First-principles data

With HSE06, we obtain for Hf₃ZrGeSi [C2, No. 5] a calculated band gap of 0.0 eV.

With PBEsol, we obtain for SnGeSi [P3̄m1, No. 164] (remark: without LO-TO splitting) a highest phonon wavenumber at q = 0 (without LO–TO splitting) of 407 cm⁻¹.

Calculations on ZrTaSi (zirconium tantalum silicide) [I4/mmm, No. 139] ([001]–[100] shear strain: +1.5%) with HSE12 yield a calculated band gap of 0.0 eV.

With SOGGA, we obtain for intermetallic MgPd₂Ga [P4/mmm, No. 123] (remark: without LO-TO splitting) a highest phonon wavenumber at q = 0 (without LO–TO splitting) of 302 cm⁻¹.

Calculations on La₆Ge₂SeS₃ [C2, No. 5] with r²SCAN yield a calculated band gap of 0.0 eV.

With WC, we obtain for manganese aluminum [P4/mmm, No. 123] (under 10 GPa pressure) a calculated band gap of 0.0 eV.

Calculations on HfZrSi₄C₆ [Cm, No. 8] with HISS yield a calculated band gap of 1.5 eV.

Calculations on SrPb₃Te₄ (strontium lead telluride) [Cmmm, No. 65] with HSE06 yield a calculated band gap of 1.5 eV.

Calculations on SrMgPt₂Si₂ (strontium magnesium platinum silicide) [P3̄m1, No. 164] with r2SCAN+SOC yield an electronic density of states near the Fermi level (within about 0.2 eV) of 0.355 states/eV per atom.

With DD-RSH-CAM, we obtain for CsKAg₂ZrS₄ [P2, No. 3] (-1.2% biaxial strain parallel to (010)) a calculated minimum direct band gap of 4.395 eV.

With CAM-B3LYP, we obtain for Cd3Zn3S2Te4 [P3m1] (+3.38% shear strain between [1-100] and [0001]) a calculated minimum direct band gap of 3.381 eV, a strain energy Es of 1.925 meV atom⁻¹ and a shear stress σs of 0.629 GPa.

With r2SCAN+rVV10, we obtain for YPSe4 [P-1] (at 1 GPa) a calculated minimum direct band gap of 1.536 eV.

With GW (G0W0 from PBE), we obtain for mercury indium selenide [I4̄, No. 82] a calculated band gap of 1.2 eV. When it is measured, the band gap is 1.58 eV (experimental column of Table 2).

Calculations on BaSrPtGa [R3m] with HSE06 yield a calculated band gap of 0.0 eV.

Calculations on intermetallic LuHf₃Pd₄ [Cm, No. 8] with r²SCAN yield a formation energy from the elements of -0.7 eV/atom.

With HSE06+D3, we obtain for Hf₂SnS₄Se₂ [P3̄m1, No. 164] ([0001]–[11̄00] shear strain: +5.4%) an average distance from each atom to its closest neighbor of 2.584 Å, a minimum first-shell distance around Hf of 2.546 Å and a d_max from Hf to its first coordination shell of 2.549 Å.

With vdW-DF3-opt1, we obtain for LaPd₃Si (lanthanum palladium silicide) [P4mm, No. 99] an electronic density of states near the Fermi level (within about 0.2 eV) of 0.579 states/eV per atom.

With LDA, we obtain for MgLiCuZn [F-43m] a calculated band gap of 0.0 eV.

With HSE06, we obtain for Sr₂RuInO₆ (strontium ruthenium indium oxide) [Fm3̄m, No. 225] (fixed Sr₂RuAlO₆ cell) a calculated band gap of 2.3 eV.

With vdW-DF2, we obtain for SnBi4S7 [P-3m1] an atomic volume of 29 Å³ per atom.

With HSE06, we obtain for intermetallic Rh₈CoNi [P2/m, No. 10] an electronic density of states near the Fermi level (within about 0.4 eV) of 0.751 states/eV per atom, a spin polarization P close to the Fermi level of -2.14 % and a maximum local spin moment of 2.467 μ_B.

Calculations on Au₂B (gold boride) [P6₃/mmc, No. 194] with SevenNet-0 (machine-learned potential) (remark: doubtful: it relaxed to a cell whose proportions differ from the given one's by over 8%) yield a polycrystalline shear modulus in the Voigt-Reuss-Hill approximation of 23.21 GPa, a VRH-averaged elastic modulus E of 66.04 GPa, an elastic constant C11 of 163.8 GPa, an elastic constant C12 of 127.0 GPa, an elastic constant C13 of 116.4 GPa and an elastic constant C33 of 246.3 GPa.

Calculations on intermetallic PdCu [R3̄m, No. 166] with PET-OMAD-S (machine-learned potential) yield an atomic volume of 13 Å³ per atom. When PdCu (Pm-3m) is measured, the volume is 13.34 Å³/atom (diffraction).

Calculations on zincblende cadmium sulfide [F4̄3m, No. 216] (uniaxial [110] strain of +2%, laterally clamped) with SOGGA11-X yield a calculated band gap of 3.8 eV. Measurements on unstrained CdS (sphalerite, F-43m) find a band gap of 2.42 eV (298 K).